[DFT (PBEsol)] Sr2ScTaO6 [C2/m], Re substituting for Ta, 1 in 4: calculated maximum gap around the Fermi energy = 1.997 eV, calculated occupied-unoccupied gap = 0.000 eV
[hybrid DFT (HSE06)] ordered Ga₀.₂Al₀.₈Sb [I4̄], neutral Sb monovacancy (V_Sb) (next to 3 Al and 1 Ga), 30 atoms per supercell: calculated maximum gap around the Fermi energy = 0.445 eV, calculated occupied-unoccupied gap = 0.000 eV; vs experimental value: Ga0.2Al0.8Sb (alloy, F-43m): band gap 1.49 eV (300 K, cast ingot, p-type 8.6e17 to 2.8e18 cm-3, optical)
[mBEEF] Cs₂TeCl₄I₂ [I4/mmm], neutral I-on-Te antisite defect (I_Te), 36 atoms per supercell: calculated maximum gap around the Fermi energy = 0.683 eV, calculated occupied-unoccupied gap = 0.683 eV
[hybrid DFT (HSE06)] ordered InP₀.₅As₀.₅ [Cm], substitutional Mg impurity at the In site (Mg_In) (site 1 of 8), 1-in-16 replacement: calculated maximum gap around the Fermi energy = 0.824 eV, calculated occupied-unoccupied gap = 0.000 eV
[hybrid DFT (HSE06)] AlAgMg₂Te₄ [I4̄2m], substitutional Ti impurity at the Al site (Ti_Al), 1-in-5 replacement (remark: doubtful): calculated maximum gap around the Fermi energy = 2.260 eV
[hybrid DFT (HSE06)] Na2B2Se7 [P-1]: calculated maximum gap around the Fermi energy = 2.552 eV, calculated occupied-unoccupied gap = 2.552 eV
[HSE06+D3(BJ)] PdLi₂Br₆ [P3̄1m], neutral Br-on-Li antisite defect (Br_Li), 27 atoms per supercell: calculated maximum gap around the Fermi energy = 0.846 eV, calculated occupied-unoccupied gap = 0.000 eV
[DFT (PBEsol)] orthorhombic MgSiN2 [Pna21], As substituting for N (site 1 of 2), 1 in 16: calculated maximum gap around the Fermi energy = 2.872 eV, calculated occupied-unoccupied gap = 2.872 eV; vs experimental value: undoped MgSiN2 (wurtzite-type superstructure, orthorhombic, Pna21): band gap 5.6 eV (powder, X-ray absorption and emission spectroscopy)
[hybrid DFT (HSE06)] ZnBeSi₂P₄ [I4̄], substitutional Cu impurity at the Zn site (Cu_Zn), 1-in-4 replacement: calculated maximum gap around the Fermi energy = 1.662 eV, calculated occupied-unoccupied gap = 0.000 eV
[DFT (r2SCAN)] chalcopyrite ZnSiAs₂ [I4̄2d], substitutional Ni impurity at the Zn site (Ni_Zn), 1-in-8 replacement (remark: doubtful: the moment doesn't fit the electron count, so bands are partly filled on this k-mesh): calculated maximum gap around the Fermi energy = 0.760 eV, calculated occupied-unoccupied gap = 0.000 eV; vs experimental value: undoped ZnSiAs2 (chalcopyrite, I-42d): band gap 1.7 eV (298 K)
[hybrid DFT (HSE06)] kesterite Cu2ZnGeS4 [I-4]: calculated maximum gap around the Fermi energy = 1.913 eV, calculated occupied-unoccupied gap = 1.913 eV; vs experimental value: band gap 1.85 eV (kesterite, direct)
[hybrid DFT (HSE06)] NbTaLu₂O₈ [P2], substitutional Sc impurity at the Lu site (Sc_Lu) (site 2 of 2), 1-in-4 replacement: calculated maximum gap around the Fermi energy = 5.471 eV, calculated occupied-unoccupied gap = 5.471 eV
[hybrid DFT (HSE06)] ZnCd₃SSe₃ [Pm], neutral Zn monovacancy (V_Zn), 32 atoms per supercell (remark: doubtful: the run may have ended in a false, metastable or unconverged electronic or spin state): calculated maximum gap around the Fermi energy = 1.844 eV, calculated occupied-unoccupied gap = 0.000 eV
[hybrid DFT (HSE06)] LiCl [F-43m], Zn substituting for Li, 1 in 27: calculated maximum gap around the Fermi energy = 4.401 eV, calculated occupied-unoccupied gap = 1.352 eV, net spin magnetic moment per cell = 1 μ_B, largest local spin magnetic moment μ_spin = 0.373 μ_B; vs experimental value: undoped LiCl (Fm-3m): band gap 9.4 eV
[hybrid DFT (HSE06)] ZrS₂I₂, substitutional Cl impurity at the I site (Cl_I) in a sheet, 1-in-12 replacement: calculated maximum gap around the Fermi energy = 2.390 eV, calculated occupied-unoccupied gap = 2.390 eV
[DFT (r2SCAN)] CuAuCs₄As₂ [C2/m], neutral Au monovacancy (V_Au), 32 atoms per supercell (remark: doubtful: a missing or small moment may come from starting with too little spin, or none): calculated maximum gap around the Fermi energy = 1.112 eV, calculated occupied-unoccupied gap = 0.000 eV
[r2SCAN+rVV10] stannite CdCu₂GeTe₄, substitutional Au impurity at the Cu site (Au_Cu), 25% Au substitution: calculated maximum gap around the Fermi energy = 0.373 eV, calculated occupied-unoccupied gap = 0.000 eV
[HSE06+SOC] CdCN₂ [R3̄m]: calculated maximum gap around the Fermi energy = 3.667 eV, calculated occupied-unoccupied gap = 3.667 eV
[hybrid DFT (HSE06)] tetragonal TiBaO₃ [P4mm], substitutional Sc impurity at the Ba site (Sc_Ba), 1-in-8 replacement: calculated maximum gap around the Fermi energy = 3.631 eV, calculated occupied-unoccupied gap = 0.000 eV; vs experimental value: undoped TiBaO3 (P4mm): band gap 3.55 eV (polycrystal, optical band gap)
[M06-SX] Cd₄Mg₂S₃Se₃ [P3m1]: calculated maximum gap around the Fermi energy = 2.140 eV, calculated occupied-unoccupied gap = 2.140 eV
[r2SCAN+D4] Cu3PS2Se2 [Pmn21], I substituting for Se (site 1 of 2), 1 in 8: calculated maximum gap around the Fermi energy = 0.273 eV, calculated occupied-unoccupied gap = 0.273 eV
[r2SCAN+rVV10] NaFrH₂ [P4/nmm], neutral H self-interstitial (Hᵢ), 32 atoms per supercell (remark: doubtful: the cell's symmetry or starting geometry may have kept it from a lower structure): calculated maximum gap around the Fermi energy = 1.846 eV, calculated occupied-unoccupied gap = 0.918 eV
[hybrid DFT (HSE06)] ZnCuCsSe₂ [Cmme], neutral Zn monovacancy (V_Zn), 30 atoms per supercell (remark: doubtful: the run may have ended in a false, metastable or unconverged electronic or spin state): calculated maximum gap around the Fermi energy = 1.980 eV, calculated occupied-unoccupied gap = 0.660 eV
[EV93] ordered Cd₀.₈Zn₀.₂Te [Cm], substitutional S impurity at the Te site (S_Te) (site 3 of 5), 1-in-15 replacement: calculated maximum gap around the Fermi energy = 1.298 eV, calculated occupied-unoccupied gap = 1.298 eV; vs experimental value: Cd0.8Zn0.2Te (alloy, F-43m): optical gap 1.57 eV (300 K, transmission cut-on energy, optical transmission)